BiSbSe3 (space group R3m), sheet, 1 layer
functional: PBE
theoretical smallest direct gap: 1.073 eV

α-cristobalite SiO2(001) surface (space group P41212), 5.3 Å slab
functional: PBE0@PBE
theoretical smallest direct gap: 6.125 eV
experimental value: bulk SiO2 (P42/mnm): optical gap = 8.75 eV (single crystal, 290 K, optical absorption threshold)

ordered ZnSe0.5Te0.5(11-20) surface (space group P3m1), 8.3 Å slab
functional: PBE+D3
theoretical smallest direct gap: 1.995 eV
experimental value: bulk ZnSe0.5Te0.5 (alloy, F-43m): band gap = 2.3 eV

AgNO2 (space group Imm2), sheet, 1 layer
functional: HSE06@PBE
theoretical smallest direct gap: 3.479 eV

ordered PbS0.5Se0.5(110) surface (space group P4/mmm), 12.0 Å slab
functional: optB88-vdW
theoretical smallest direct gap: 0.973 eV
experimental value: bulk PbS0.5Se0.5 (alloy, Fm-3m): band gap = 0.33 eV (300 K)

Sn2Ge2SSe3 (space group Pm), atomically thin sheet, 1-layer-thick film
functional: HSE06@PBE
theoretical smallest direct gap: 1.555 eV

ZrO2(100) surface (space group P42/nmc), 16.3 Å slab
functional: r²SCAN
theoretical smallest direct gap: 3.970 eV
experimental value: ZrO2 (tetragonal, P42/nmc): smallest direct gap = 5.87 eV (film, nanostructure, 5 nm layers in Al2O3 nanolaminate, Al2O3 absorption subtracted, optical transmission and reflection)

RbO3Cl(11-20) surface (space group R3m), 9.1 Å slab
functional: HSE06@PBE
theoretical smallest direct gap: 6.658 eV

InCu3O2 (space group R-3m), (0001) surface, 13.1 Å film
functional: PBEsol
theoretical smallest direct gap: 0.235 eV

YSc3InN5 (space group Imm2)
functional: r²SCAN
theoretical smallest direct gap: 1.086 eV

ordered Hf0.5Zr0.5O2(010) surface (space group P21/m), 5.4 Å slab
functional: PBE0@PBE
theoretical smallest direct gap: 5.764 eV

SnPtS2Se2 (space group P2/m)
functional: PBE0@PBE
theoretical smallest direct gap: 1.676 eV